When AlSi7C8 [F-43m] is calculated with DFT-r2SCAN, the optical transmission window width above the lowest-energy plasmon is 0.00 eV, the bandwidth of hyperbolic dispersion is 0.00 eV, the chroma √(a*² + b*²) is 12, the CIE 1976 lightness (L*) is 39, the a* is -5 and the b* is -11.

When tetragonal MgZnTe2 [I-42d] is calculated with QSGW, the Eg^dir (QSGW) is 3.65 eV.

When the (01-13) surface of K3La2O4 [P-3m1] is calculated with DFT-r2SCAN, the electron work function is 1.68 eV.

When hexagonal Mg2InB2 [P-6m2] (spin-orbit: if heavy) is calculated with phonons alone in r2SCAN, at 300 K, the resistivity due to phonon scattering at 300 K, calculated with the r2SCAN functional and any correction for spin-orbit interaction is 8.58 micro-ohm cm and the electronic mean free path ℓ at T = 300 K from r²SCAN, with any spin–orbit coupling correction included is 22.2 nm.

When the (10-1) surface of CaFeO3 [Pnma] is calculated with DFT-r2SCAN, the electron work function is 5.59 eV.

When rhombohedral Li2AlB2 [R-3m] (spin-orbit: if heavy) is calculated with linear response in r2SCAN, the λe-ph is 0.78.

We ran r2SCAN+rVV10 on the (101) facet of orthorhombic trifluoramine (NF3) [Pnma] and found that its surface formation energy is 0.08 J m⁻².

In the lab, BaMoO4 (I41/a) shows a volume of 16.67 Å³/atom (298 K, diffraction). When tetragonal barium molybdate(VI) (BaMoO4) [I41/amd] is calculated with DFT-r2SCAN, the cell volume per atom is 19.1 A^3/atom.

We ran DFT-r2SCAN on orthorhombic Lu2Ir5InB2 [Cmmm] and found that its bulk modulus B is 201 GPa.

When orthorhombic V2SiO5 [Fddd] (temperature: 600) is calculated with r2SCAN+U, the four-phonon contribution to the total scattering rate of heat-carrying phonons at 600 K (BTE, r2SCAN+U) is 13.1 % and the MFP above which phonons contribute half of κL at 600 K from the Boltzmann transport equation with r²SCAN+U is 7.6 nm.

We ran r2SCAN with independent particles and r2SCANh's gap, at long wavelengths on tetragonal HgZn3Si4As8 [P-4] (gap: own, wavelength: 589, thickness: 500) and found that its static refractive index in the independent-particle approximation is 3.28 and its long-wavelength birefringence in the independent-particle approximation is 0.003.

We ran Boltzmann equation in r2SCAN+rVV10 on pyrite-type CdSe2 [Pa-3] (temperature: 300) and found that its κl,avg (300 K, phonon BTE, r2SCAN) is 1.69 W/(m K), its worst-direction phonon thermal conductivity kph at 300 K (Boltzmann transport, r2SCAN) is 1.69 W/(m K), its κL,max/κL,min at 300 K (r2SCAN, BTE) is 1.00, its mean relative spectral width of the phonon modes at 300 K from Boltzmann transport theory at the r²SCAN level is 4.31 % and its Wigner coherence term as a fraction of the total lattice thermal conductivity at 300 K (r2SCAN, Boltzmann transport) is 13.14 %.

When Rb2NiF5 [P4/mmm] is calculated with r2SCAN+U, the E_f is -2.57 eV atom⁻¹.

When monoclinic PaTa2B3O12 [C2/c] is calculated with DFT-r2SCAN, the theoretical density is 8.09 g/cm³, the ΔE vs. competing phases is 183 meV/atom and the cohesive energy Ec is 7.04 eV atom⁻¹.

When triclinic Sr4Bi3PaO12 [P-1] is calculated with DFT-HSE06, the E_f is -2.30 eV atom⁻¹.

When trigonal HgTe2 [P3221] is calculated with DFT-HSE06, the calculated minimum direct energy gap is 1.44 eV.

When hexagonal ZnMoN2 [P63mc] (temperature: 300, grain: 20) is calculated with Boltzmann equation in r2SCAN, the κl,avg (300 K, phonon BTE, r2SCAN) is 18.70 W/(m K), the worst-direction phonon thermal conductivity kph at 300 K (Boltzmann transport, r2SCAN) is 12.09 W/(m K), the κL,max/κL,min at 300 K (r2SCAN, BTE) is 1.82, the mean relative spectral width of the phonon modes at 300 K from Boltzmann transport theory at the r²SCAN level is 1.30 %, the Wigner coherence term as a fraction of the total lattice thermal conductivity at 300 K (r2SCAN, Boltzmann transport) is 1.00 % and the average lattice thermal conductivity at 300 K for a grain size of 20 nm (r2SCAN) is 7.3 W/(m K).

We ran DFT-HSE06 on orthorhombic UNbO5 [Pbcm] and found that its calculated band gap is 3.14 eV.

We ran perturbation theory (r2SCAN) on cubic NaCu3TiSe4 [P-43m] (temperature: 900, bands: hse06, carriers: electrons, doping: 19) and found that its AMSET input high-frequency relative permittivity is 6.3.

When orthorhombic ScWB3 [Cmcm] is calculated with DFT-r2SCAN, the cell volume per atom is 9.9 A^3/atom.

When hexagonal La3AlTiS7 [P63] is calculated with DFT-r2SCAN, the cell volume per atom is 23.2 A^3/atom.

We ran DFT-r2SCAN on Ca4YScN4 [P-3m1] (spin-orbit: if heavy) and found that its ρ(300 K) for 8 nm × 8 nm wire (r2SCAN, SOC-corrected where applicable) is 25.7 micro-ohm cm and its ρph(300 K) × density is 24.0 μΩ cm g/cm³.

In experiments on NaZr2(PO4)3 (R-3c), the density is 3.22 g/cm³ (single crystal, X-ray density, X-ray diffraction). When NaZr2(PO4)3 [R-3c] is calculated with r2SCAN+rVV10, the theoretical density is 3.20 g/cm³, the ΔE vs. competing phases is -36 meV/atom and the cohesive energy Ec is 6.19 eV atom⁻¹.

When cubic dicalcium iron hexahydride (Ca2FeH6) [Fm-3m] is calculated with DFT-r2SCAN, the theoretical density is 2.77 g/cm³ and the cohesive energy Ec is 3.15 eV atom⁻¹.